Calculated properties

Br2 Fr1 Na2 O1 Rb1 (space group I4mm, tetragonal) was studied in DFT-LDA, where its formation energy equals -1.7 eV/atom. Within vdW-DF2, Be2 Hg2 S1 Te3 (space group Pmm2, orthorhombic) (biaxially strained by -1% in the (001) plane) is found to have an energy relative to the unstrained cell of 1.070 meV/atom and a mean in-plane stress, positive in tension of -0.583 GPa. ThSi2-type BaGe2 (space group I41/amd) was studied in DFT (PBEsol), where its volume equals 27 Å³/atom. When it is measured, the volume is 27.76 Å³/atom (diffraction). Within HSE06 hybrid DFT, F6 Ni1 Pt1 (space group R-3, rhombohedral) (biaxially strained by +1.5% in the (10-10) plane) is found to have a volume of 13 Å³/atom. When unstrained F6 Ni1 Pt1 (R-3) is measured, the volume is 12.00 Å³/atom (diffraction). iron monosilicide (FeSi) (space group P6_3/mmc, hexagonal) was studied in SCAN, where its net magnetic moment equals 1.0 μB/atom. Measurements on FeSi (phase not stated) find a saturation moment per atom of 0.1 μB (5 K, disordered alloy, per Fe atom, magnetisation measurements). Within SevenNet-l3i5 (machine-learned potential), Mg2GeSiAs4 (space group I-4) is found to have a lowest optical phonon at the zone centre (negative if imaginary) of 66.39 cm⁻¹. HfV2PtS8 (space group C2/m) was studied in r2SCAN meta-GGA, where its density of states within about 0.4 eV of the Fermi level equals 0.315 states/eV per atom, its spin polarisation near the Fermi level equals 72.80 %, its shear modulus (Hill average) equals 28.97 GPa, its Young's modulus (Hill average) equals 72.58 GPa, its largest spin moment on one atom equals 1.132 μB and its Poisson's ratio (Hill average) equals 0.253. Within rev-vdW-DF2, NbRuGe (space group P-6m2) is found to have a volume of 16 Å³/atom. Ca2 O3 Sr1 (space group P-3m1, trigonal) was studied in DFT-LDA, where its elastic constant C13 equals 72.52 GPa, its elastic constant C33 equals 216.5 GPa, its elastic constant C44 equals 83.63 GPa, its Poisson's ratio (Hill average) equals 0.235, its longitudinal speed of sound in a polycrystal equals 7.215 km/s and its transverse speed of sound in a polycrystal equals 4.246 km/s. CdPdAu6 (space group I4/mmm) was studied in r2SCAN meta-GGA, where its density of states within about 0.2 eV of the Fermi level equals 0.322 states/eV per atom. Within r2SCAN meta-GGA, B2 Lu2 O4 S1 Se1 (space group Cm, monoclinic) is found to have a mean electron effective mass of 0.96 m_e. Zr4PtGa (space group I422) was studied in HSE06 hybrid DFT, where its lowest optical phonon at the zone centre (negative if imaginary) equals 55.86 cm⁻¹. Bi1 Cl6 Cs1 Pb1 (space group P312, trigonal) was studied in PET-MAD-S 1.6 (machine-learned potential), where its elastic constant C44 equals 6.08 GPa, its Poisson's ratio (Hill average) equals 0.400, its longitudinal speed of sound in a polycrystal equals 2.069 km/s, its transverse speed of sound in a polycrystal equals 0.843 km/s and its elastic Debye temperature equals 83.60 K. Within PET-MAD-S 1.6 (machine-learned potential), ordered Sc0.625Ga0.375N (space group R-3m, rhombohedral) is found to have an elastic constant C44 of 100.2 GPa, a Poisson's ratio (Hill average) of 0.272, a longitudinal speed of sound in a polycrystal of 8.415 km/s, a transverse speed of sound in a polycrystal of 4.710 km/s and an elastic Debye temperature of 711.5 K. Within vdW-DF3-opt2, Ge4 Hf1 Ta2 V4 Zr1 (space group I4mm, tetragonal) is found to have a formation energy of -0.5 eV/atom. Within PET-OMat-S (machine-learned potential), Ga1 Ti3 Zn2 (space group P4/mmm, tetragonal) (biaxially strained by +1.5% in the (001) plane) is found to have a volume of 16 Å³/atom.